Calculated properties

Within TPSS, Al$_{\mathrm{Si}}$ (next to 4 C) in Si$_2$CGe (space group P$\bar{4}$m2) (6.25% Al doping) is found to have a mean density of states in a window of roughly ±0.4 eV centred on E$_F$ of 0.117 states/eV per atom.
ordered Zr$_{0.25}$Ti$_{0.75}$O$_2$(100) (space group Cmmm) (9.7 Å thick layer) was studied in revPBE (remark: doubtful: it includes the strain energy of another functional's geometry), where its surface energy per unit area equals 0.56 J/m².
Within LDA, NaCl-type yttrium monosulfide(001) (16.4 Å thick layer) is found to have an electron work function of 2.74 eV.
4H-silicon carbide(10$\bar{1}$0) (space group P6$_3$mc) (10.7 Å thick hydrogen-passivated film) was studied in r2SCAN, where its electron affinity χ equals 2.22 eV.
Within BLYP, Na$_2$MnCl$_4$(010) (space group Pbam) (11.8 Å thick layer) is found to have a net spin moment of 0.71 μB per atom.
Neutral V$_{\mathrm{O}}$ (site 2 of 4) in ordered Sn$_{0.25}$Si$_{0.75}$O$_2$ (space group C2) (pure-element reservoirs, 24-atom supercell) was studied in PBE (remark: doubtful: it includes the strain energy of another functional's geometry), where its defect formation energy equals 4.76 eV.
The (100) surface of Cs2Se3 (space group Cmc21) (4.1 Å film) was studied in PW91, where its ionization potential (IP) equals 4.51 eV.
Within HSE06@PBE, an ultrathin sheet of CdP$_2$SnS$_6$ (space group R$\bar{3}$) (2-layer) is found to have an ionization potential (IP) of 5.98 eV.
Within LDA, a (110) slab of mercury sulfide (roughly 10 Å in thickness, outermost S sites occupied by Se) is found to have an electron affinity χ of 5.06 eV.
MnP-type nickel monosilicide was studied in PBE (remark: doubtful: it includes the strain energy of another functional's geometry), where its heat of formation equals -0.48 eV atom⁻¹. As measured, it has a formation enthalpy of -86.3 kJ/mol, or -0.447 eV/atom.
The (100) surface of In5PAs4 (space group I-4) (19.1 Å film) was studied in rev-vdW-DF2, where its ionization potential (IP) equals 4.52 eV.
Within PBE, YSc$_2$AlN$_4$ (space group Cmmm) is found to have an average distance from Al to its 6 nearest neighbors of 2.170 Å.